{"compound": "calcium metaniobate", "space_group": "P21/c, No. 14", "method": "DFT (r2SCAN)", "net spin moment [μB per atom]": 0.00}
{"compound": "Ca2YSbO6", "space_group": "R-3, No. 148", "method": "DFT (r2SCAN)", "enthalpy of formation [eV atom⁻¹]": -2.92}
{"compound": "Cs2Cu2TiSe4", "space_group": "P42/mcm, No. 132", "method": "r²SCAN+rVV10", "net spin moment [μB per atom]": 0.00}
{"compound": "HgGaSbTe", "space_group": "Pmn21, No. 31", "method": "r²SCAN+rVV10", "calculated band gap Eg [eV]": 0.00}
{"compound": "hexagonal mercury monoxide", "method": "G0W0 with spin-orbit coupling", "calculated band gap Eg [eV]": 2.52, "lab value": "HgO (Pnma): band gap 2.19 eV (powder, photoconductivity)"}
{"compound": "Cu3Nb2O8", "space_group": "P-1, No. 2", "system": "neutral O vacancy", "method": "DFT (r2SCAN)", "M_tot(with vacancy) − M_tot(pristine) [μB]": 0.00}
{"compound": "RhCu4", "space_group": "I4/m, No. 87", "method": "DFT (r2SCAN)", "bulk modulus B [GPa]": 182}
{"compound": "Cu2CdSiTe2Se2", "space_group": "Fmm2, No. 42", "method": "derived from HSE06, and from the study of doping limits (r²SCAN+rVV10, against HSE06's band edges)", "Fermi energy range ΔEF between the two doping limits [eV]": 0.68}